Computed values

Pd-Au-Al compound PdAuAl4 (P4/mmm, #123), (101) facet, d_slab = 6.9 Å by PBEsol → electron work function 4.3 eV
W-Mo compound W5Mo4, (100) slab, thickness ~9 Å, Ta replacing the outermost W atoms by HSE06 (remark: doubtful) → DOS within ~0.2 eV of EF 0.568 states/eV per atom
chalcopyrite ZnSnAs2 (I-42d) by HSE06 → average volume per atom 25 Å3/atom; vs experiment: volume 25.04 Å³/atom (diffraction)
Mg4Ag4BiSb3 (magnesium silver bismuth antimonide) (I4mm, #107) by r2SCAN → average volume per atom 23 Å3/atom
Ag3As2O8 (P-1, #2), neutral vacant O site (VO) (site 4 of 4), 26 atoms/cell by r2SCAN → maximum atomic displacement in the host lattice 0.296 Å
Pd-Cu-Sn compound Pd2CuSn (P4/mmm, #123), neutral Pd on the Sn site (PdSn), 32 atoms/cell by r2SCAN → mean radial shift ⟨Δr⟩ of the defect's first neighbours (negative if inward) -0.021 Å, maximum atomic displacement in the host lattice 0.111 Å
Cd4HgZnTe6 (cadmium mercury zinc telluride) (Cm, #8) by r2SCAN → lattice constant a 17.02 Å, b-axis length 4.576 Å, c-axis length 10.93 Å
TaWN (tantalum tungsten nitride) (P4/nmm, #129), Sb substituting for Ta (SbTa), substituted fraction x = 1/8 by LDA (remark: doubtful: it includes the strain energy of another functional's geometry) → substitution energy E_sub 5.2 eV
Ti3Hf3Ge2Si (10-10) (P-62m, #189), d_slab = 18.1 Å by PET-OMat-S (machine-learned potential) → specific surface energy 2.0 J/m2
SnSSe (P3m1), neutral Se-on-S antisite (site 3 of 4), 36-atom cell, from the pure elements by PET-MAD-S 1.6+D3(BJ) (machine-learned potential) → energy of formation 0.2 eV
Ti5Ru3, (110) film, about 9 Å thick, with Mn for the outermost Ru by HISS → electron work function 4.5 eV
Ag8SbAs2 (C2/m) by PET-MAD-S 1.6 (machine-learned potential) → average volume per atom 20 Å3/atom